With r²SCAN+D3(BJ)-ATM, we obtain for cubic SrCl2 a calculated bandgap of 5.99 eV. Experimentally, it has a band gap of 7.5 eV (Cl K and L2).
Calculations on GdRu4Sn6 in I-42m, No. 121 with PBE+U yield a volume per atom of 21.6 A^3/atom.